Simulation summary

Q: What does MACE-MPA-0 (machine-learned potential) give for CdCo (P$\bar{6}$m2) (remark: without LO-TO splitting)?
A: The maximum zone-center phonon frequency (no LO-TO splitting) is 199 cm-1.

Q: What does PBE+D3(BJ) give for 1T-hafnium disulfide (P$\bar{3}$m1) ((0001) plane strained biaxially by +0.5%) (remark: without LO-TO splitting)?
A: The maximum zone-center phonon frequency (no LO-TO splitting) is 331 cm-1.
Experimentally, unstrained HfS2 (1T, P-3m1) has a highest zone-centre phonon of 337.4 cm⁻¹ (single crystal, 300 K, Raman scattering).